yttrium scandium indium nitride (Y3Sc4InN8) [Pm], at 6 GPa
functional: DFT-HSE06
calculated band gap: 1.46 eV

AlB7N8 [Cmm2], -1% [001] uniaxial strain
functional: GFN1-xTB (tight binding)
remark: doubtful
hole mass (harmonic mean over directions): 0.994 m_e

Cs2AgSbI6 [P4/mmm], under biaxial strain of +3.6% in the (100) plane
functional: SevenNet-l3i5 (machine-learned potential)
volume: 47.5 Å³ per atom

hafnium molybdenum oxide (HfMoO5) [I4mm]
functional: DFT-r2SCAN
remark: doubtful
mean electron effective mass: 0.49 electron masses

W2V2S7Se [Pm], in the W2Mo2S7Se lattice
functional: rev-vdW-DF2
density of states within about 0.4 eV of the Fermi level: 0.457 states/eV per atom

AlB2-type TiB2 [P6/mmm]
functional: DFT (LDA)
density of states within about 0.2 eV of the Fermi level: 0.126 states/eV per atom

W4S5Se3 [P3m1], under biaxial strain of -1% in the (0001) plane
functional: vdW-DF-cx
mean electron effective mass: 0.48 electron masses

tungsten molybdenum sulfide (WMoS4) [P-6m2], -1% [1-100] uniaxial strain
functional: PBE0@PBE
calculated smallest direct gap: 2.977 eV
experimental value: unstrained Mo0.5W0.5S2 (alloy, 2H, P63/mmc): smallest direct gap 1.94 eV (80 K, reflectance spectroscopy)